Simulation summary

- CsRbLi2I4 (Imm2): DFT (PBEsol) calculated min. direct gap 3.643 eV
- VHfC (Pmn2$_{1}$): DFT (PBEsol) atomic volume 13.2 A^3/atom
- Cu$_{4}$YMg (F-43m), at the lattice parameters of MgYCo$_{4}$: PET-OMat-S (machine-learned potential) (remark: without LO-TO splitting) highest optical phonon frequency at Γ 308 1/cm
- Hg3Zn3SeS3Te2 (Cm): r2SCAN+D3(BJ) effective mass of electrons 0.07 m₀
- TiZrAs (I4/mmm): PBEsol+SOC D(E) averaged from about 0.2 eV below to about 0.2 eV above E$_{F}$ 0.549 states/eV per atom
- WTa$_{2}$SiC$_{4}$ (P3m1), -0.8% (0001) biaxial strain: r2SCAN+SOC D(E) averaged from about 0.2 eV below to about 0.2 eV above E$_{F}$ 0.454 states/eV per atom, energy difference ΔE with respect to the unstrained lattice 1.839 meV/atom, average in-plane stress (tensile positive) -2.862 GPa
- LaCo3Pd2 (Cmmm), -3% uniaxial strain along [010]: PBEsol+DMFT largest persistent d-electron local moment in the paramagnet 1.217 Bohr magnetons, maximum instantaneous local moment of a d shell 1.724 Bohr magnetons, quasiparticle mass enhancement 3.453
- ZrHfEu$_{2}$P$_{4}$ (P2/m): PBEsol+U (remark: not the ground state) D(E) averaged from about 0.2 eV below to about 0.2 eV above E$_{F}$ 0.231 states/eV per atom, spin polarisation near the Fermi level 33.99 %, largest local magnetic moment (spin contribution) 6.634 Bohr magnetons
- HfCdNa$_{2}$Se$_{2}$Te$_{2}$ (Fmm2): rev-vdW-DF2 (remark: doubtful: it includes the strain energy of another functional's geometry) heat of formation -0.79 eV atom⁻¹
- SnAu (I4/mmm): WC atomic volume 22.6 A^3/atom [expt.: SnAu (P63/mmc): volume = 22.35 Å³/atom (diffraction)]
- cubic zirconium(IV) nitride: PET-OMat-S (machine-learned potential) (remark: without LO-TO splitting) highest optical phonon frequency at Γ 636 1/cm
- SnSi3Ge2N8 (Pm): HSE06 hybrid DFT heat of formation -0.48 eV atom⁻¹
- Pd$_{6}$MgSr (P4/mmm): r2SCAN meta-GGA atomic volume 16.9 A^3/atom
- HfTa3Pt8 (Immm): r2SCAN meta-GGA D(E) averaged from about 0.4 eV below to about 0.4 eV above E$_{F}$ 0.308 states/eV per atom, highest Gamma-point phonon wavenumber of the calculated cell 178.9 1/cm
- SiGe4C (P3m1), +2.25% uniaxial strain along [1-100], other dimensions held: DFT (PBEsol) D(E) averaged from about 0.2 eV below to about 0.2 eV above E$_{F}$ 0.090 states/eV per atom, energy difference ΔE with respect to the unstrained lattice 4.405 meV/atom, uniaxial stress (+ tensile, − compressive) 3.309 GPa
- VZn3 (P63/mmc): PET-OMat-S (machine-learned potential) elastic tensor component C$_{44}$ 38.21 GPa, Poisson's ratio ν$_{H}$ in the Hill approximation 0.319, isotropic aggregate V$_{P}$ 4.967 km s⁻¹, polycrystalline transverse sound velocity 2.559 km s⁻¹, θ$_{D}$ from the mean sound velocity 352.4 K
- ordered Sr$_{0.5}$Ca$_{0.5}$S (R-3m): PET-OMat-S (machine-learned potential) minimum optical phonon frequency ω$_{min}$ at the Γ point (imaginary modes negative) 123.2 1/cm, mean phonon thermal conductivity κ$_{ph}$ at a temperature of 300 K 7.016 W/m·K, κ$_{L}$ perpendicular to c at 300 K 7.364 W/m·K, lattice thermal conductivity κ$_{L}$ along c at 300 K 6.322 W/m·K, isotropic average of the lattice thermal conductivity tensor at 300 K in the absence of isotopic disorder 7.160 W/m·K
- Pd$_{3}$MoTi$_{2}$Ge$_{3}$ (Amm2): r2SCAN+SOC D(E) averaged from about 0.2 eV below to about 0.2 eV above E$_{F}$ 0.710 states/eV per atom
- VZrS$_{4}$ (Cm): r2SCAN+D3(BJ) heat of formation -1.31 eV atom⁻¹
- fluorite-type cobalt disilicide, -3% [111] uniaxial strain: r2SCAN meta-GGA phonon-limited basal-plane resistivity at 300 K 9.140 micro-ohm cm, ρ$_{ph}$(300 K) along c 9.062 micro-ohm cm, electron-phonon mass enhancement parameter λ 0.401, mean free path of electrons at 300 K 10.84 nm [expt.: unstrained CoSi2 (Fm-3m): resistivity = 15 μΩ cm (single crystal, 298 K, high residual resistivity from defects); unstrained CoSi2 (fluorite, Fm-3m): resistivity = 15 μΩ cm (298 K, approximate)]
- Ca4N2ClI (R-3m): DD-RSH-CAM+SOC calculated band gap 3.79 eV
- Au$_{2}$SrP (I-4m2): PET-OMat-S (machine-learned potential) heat of formation -0.69 eV atom⁻¹
- PdMo (Pmma): r2SCAN meta-GGA density ρ 11.18 g cm⁻³, mean nearest-neighbour (NN) spacing 2.719 angstrom, unit-cell edge length a 4.460 angstrom, b 2.719 angstrom, lattice constant c 4.957 angstrom, mean bond length between the Pd site and its 12 nearest neighbours 2.772 angstrom
- AsP$_{7}$S$_{12}$ (P1): rVV10 harmonic average of the effective mass of holes over crystal directions 1.434 m₀, Voigt–Reuss–Hill shear modulus 11.69 GPa, Young's modulus (Voigt–Reuss–Hill average) 29.57 GPa, highest Gamma-point phonon wavenumber of the calculated cell 476.0 1/cm, energy of mixing ΔE$_{mix}$ (reference states: As$_{2}$S$_{3}$ and P$_{2}$S$_{3}$, both in space group P21/c) -0.291 meV/atom, Poisson's ratio ν$_{H}$ in the Hill approximation 0.265
- ordered Cs$_{0.25}$K$_{0.75}$H (I4/mmm), pressure: 1.5 GPa: DFT (PBEsol) minimum optical phonon frequency ω$_{min}$ at the Γ point (imaginary modes negative) 49.41 1/cm, orientationally averaged electronic relative permittivity ε$_{r}$,∞ 3.090, directionally averaged long-wavelength refractive index 1.758, extraordinary minus ordinary refractive index -0.008
- cubic Sr3AsBr3 (Pm-3m, #221): r2SCAN meta-GGA atomic volume 34.9 A^3/atom
- InZnFe$_{4}$Ti$_{6}$ (I4/mmm): AM05 D(E) averaged from about 0.4 eV below to about 0.4 eV above E$_{F}$ 0.740 states/eV per atom
- AuIrV$_{6}$ (Pm-3): PBEsol+DMFT largest persistent d-electron local moment in the paramagnet 0.244 Bohr magnetons, maximum instantaneous local moment of a d shell 1.904 Bohr magnetons, quasiparticle mass enhancement 1.303
- CdAg$_{2}$GeTe$_{4}$ (I-4): r2SCAN meta-GGA harmonic average of the effective mass of holes over crystal directions 0.132 m₀
- VTa$_{2}$C$_{3}$ (P4/mmm): DFT (PBEsol) (remark: without LO-TO splitting) highest optical phonon frequency at Γ 778 1/cm
- PtMgSrGe$_{2}$ (I-4m2): PET-MAD-S 1.6 (machine-learned potential) Voigt–Reuss–Hill shear modulus 40.92 GPa, Young's modulus (Voigt–Reuss–Hill average) 103.3 GPa, elastic tensor component C$_{11}$ 120.6 GPa, elastic tensor component C$_{12}$ 33.90 GPa, elastic tensor component C$_{13}$ 54.77 GPa, elastic tensor component C$_{33}$ 127.2 GPa
- ordered ZnS$_{0.25}$Se$_{0.75}$ (P3m1): HSE06 hybrid DFT unit-cell edge length a 3.978 angstrom, lattice constant c 13.05 angstrom, density ρ 4.925 g cm⁻³, mean nearest-neighbour (NN) spacing 2.421 angstrom, min. Se–1NN distance 2.451 angstrom, maximum distance from Se to its first-shell neighbors 2.477 angstrom